Simulation summary

crystal  system  measured  method  remark  maximum zone-center phonon frequency (no LO-TO splitting) [cm⁻¹]
α-CuInSe₂  at p = 0.5 GPa  CuInSe2 (I-42d) at ambient pressure: highest zone-centre phonon = 212 cm⁻¹ (unpolarised far-infrared reflectivity)  PBE  without LO-TO splitting  200